CoZnO2 (Cm) was studied in DFT-r2SCAN, where its net magnetic moment equals 0.00 μB/atom.
YTiO3 (R-3c) was studied in DFT-PBE, where its net magnetic moment equals 0.20 μB/atom. When YTiO3 (Pnma) is measured, the saturation moment per atom is 0.166 μB (single crystal).
LiDy4MnCd2 (R-3m) was studied in DFT-PBEsol, where its net magnetic moment equals 2.75 μB/atom.
cubic perovskite BaRuO3 (Pm-3m) (at 2 GPa) was studied in DFT-PBE (remark: doubtful), where its net magnetic moment equals 0.27 μB/atom. Measurements on BaRuO3 (3C cubic perovskite, Pm-3m) at ambient pressure find a saturation moment per atom of 0.16 μB.